First-principles data

[PET-OMAD-S (machine-learned potential)] HfSi₄Ti (space group Amm2): volume = 14.9 Å³/atom
[PBEsol] Ru2FeSn (space group Fm-3m): volume = 14.5 Å³/atom; vs experimental value: volume = 14.91 Å³/atom (diffraction)
[PBE] Ca4MgPb3Ge4 (space group P-43m): volume = 29.7 Å³/atom
[PBEsol] AlB2-type B₂Y: volume = 11.8 Å³/atom; vs experimental value: volume = 11.98 Å³/atom (diffraction)